Compound  Space group  Case  Theory  Valence band maximum below the vacuum level [eV]  observed
scheelite strontium tungsten oxide  -  (0 0 1) surface, t_film = 5.9 Å  r2SCAN  7.38  -
HfO2  P42/nmc  (100) surface, 7.2 Å film  PBEsol  5.95  -
chalcopyrite copper indium selenide  -  (1 1 0) surface, t_film = 12.2 Å  PBE+D3(BJ)  4.94  CuInSe2 (I-42d): ionisation energy 5.65 eV (single crystal, (011) face, photoelectron spectroscopy)
Ga2CO  R3m  (11-20) surface, 4.9 Å film  PBE  4.94  -
GaAl4P2Sb3  R3m  (11-20) surface, 6.2 Å film  PBEsol  5.03  -
CaZn2AsSb  P3m1  (11-20) surface, 6.4 Å film  PBEsol  4.14  -
ferroelectric lithium metaniobate  -  (11-20) surface, t_film = 5.2 Å  HSE06@PBE  7.51  -
elemental silicon-XII  -  (10-10) surface, 3.4 Å slab, dangling bonds saturated with H  HSE06  5.96  -
Cd2I3Cl  R-3m  sheet, 2 layers  PBE+D3(BJ)  6.29  -
zinc telluride  -  (10-10) film, ~11 Å thick, outermost Te replaced by Se  HSE06@PBE  5.92  -
Hg3SeTe2  P3m1  (11-20) surface, 6.8 Å film  PBEsol  5.03  -
SnPtS4  P2/m  sheet, 1 layer  PBE+D3(BJ)  6.09  -
PbSnSeTe  R3m  (11-20) surface, 6.7 Å film  HSE06@PBE  4.72  -
AlAs2Ga2P  I-4m2  (1 0 0) surface, t_film = 4.0 Å  r2SCAN  5.69  -
dibismuth tritelluride  R-3m  sheet, thickness of 3 layers  PBE+D4  4.92  Bi2Te3 (R-3m): ionisation energy 5.3 eV (photoemission threshold)
B2 caesium hydride  -  (1 1 0) surface, t_film = 16.3 Å  PBEsol  2.85  -